First-principles data

Ga4Se3S5 in P1, no. 1, (001)-plane biaxial strain: +2.4%, cell clamped out of plane by hybrid DFT (HSE06) → calculated smallest direct gap 1.892 eV
ScCdAu4 in F-43m, no. 216 by DFT (r2SCAN) → calculated density 13.60 g/cm³, avg. NN distance rNN 2.890 Å, a-axis length 7.729 Å, ⟨d⟩ from the Au site to its 6 NNs 2.733 Å
NbAl in P-6m2, no. 187 by SG4 → density of states within about 0.2 eV of the Fermi energy 0.706 states/eV per atom, average electron speed at the Fermi level 4.739 10⁵ m/s
Mg2HgZn3S6 in P3m1, no. 156 by r2SCAN-L → harmonic mean of the directional hole effective masses 0.577 m0
SrCaTi2O6 in Imm2 by r2SCAN+D3(BJ) → maximum zone-centre phonon frequency ω_max of the modelled cell 839.3 cm-1
K3NaTe4O10 in Pm, no. 6 by DFT (PBEsol) (remark: without LO-TO splitting) → highest-frequency Γ mode without LO–TO splitting 801 cm-1
Cd3Al3Sb3SO2 in Cm, no. 8 by DFT (r2SCAN) → V/N 23.9 A^3/atom
V5RhSi2 in P-4m2, no. 115 by DFT (PBEsol) → elastic modulus C33 457.6 GPa, elastic modulus C44 117.5 GPa, ν_VRH 0.261, longitudinal acoustic velocity (polycrystalline average) 7.590 km/s, aggregate shear-wave velocity VS 4.318 km/s, ΘD (elastic) 614.9 K
GaAl2InAs2PSb in Pm, no. 6 by DFT-LDA → V/N 24.4 A^3/atom
SrB2Se4 in Cccm, no. 66 by PET-OMAD-S+D3(BJ) (machine-learned potential) → compression modulus 42 GPa
Ca2IrNi in R3m, no. 160 by rVV10 → net magnetic moment μ 0.04 μB/atom
MgCdZn4O6 in P3m1, no. 156 by DD-r2SCANH → calculated Eg 2.53 eV
CdBe4S2Se3 in Imm2, no. 44 by DFT (r2SCAN) → lowest zone-centre optic mode frequency (negative when imaginary) 49.87 cm-1
CdGe4Te5 in I4/mmm, no. 139 by revTPSS → calculated Eg 0.00 eV
Cs2CaMg2S4 in C2/m, no. 12 by DFT (r2SCAN) → lowest zone-centre optic mode frequency (negative when imaginary) 40.40 cm-1, mean high-frequency relative permittivity 3.717, isotropically averaged refractive index n(λ → ∞) 1.928
ZrPtSe2Te2 in P3m1, no. 156, uniaxial ε_[11-20] = +1.5%, ε⊥ = 0 by rVV10 (remark: without LO-TO splitting) → highest-frequency Γ mode without LO–TO splitting 219 cm-1
Rb2MgI3Cl in Immm, no. 71 by r2SCAN+D3(BJ) → enthalpy of formation -1.87 eV/atom
SrMn2NAs in Cmcm, no. 63 by DFT (r2SCAN) → lowest zone-centre optic mode frequency (negative when imaginary) 110.2 cm-1
MgPb4S4Se in C2/m, no. 12 by hybrid DFT (HSE06) → calculated Eg 1.12 eV
Cs2Al2As2S in C2/m by DFT (r2SCAN) → low-frequency dielectric constant 9.8
SbRh3 in Pm-3m, no. 221, (001)-plane biaxial strain: +2.4%, cell clamped out of plane by PET-OMat-S (machine-learned potential) → lowest zone-centre optic mode frequency (negative when imaginary) 90.16 cm-1
MgZn4S5 in I-4, on the lattice of MgZn4Se5 by DFT (PBEsol) → lowest zone-centre optic mode frequency (negative when imaginary) 87.91 cm-1, mean high-frequency relative permittivity 5.780, isotropically averaged refractive index n(λ → ∞) 2.404, signed birefringence (nε − nω) -0.001
La2PdCuZn4 in Amm2, no. 38 by PET-MAD-S 1.6 (machine-learned potential) → enthalpy of formation -0.48 eV/atom
c-Hf3N4 by HISS → V/N 10.7 A^3/atom; vs measured: volume 10.75 Å³/atom (diffraction)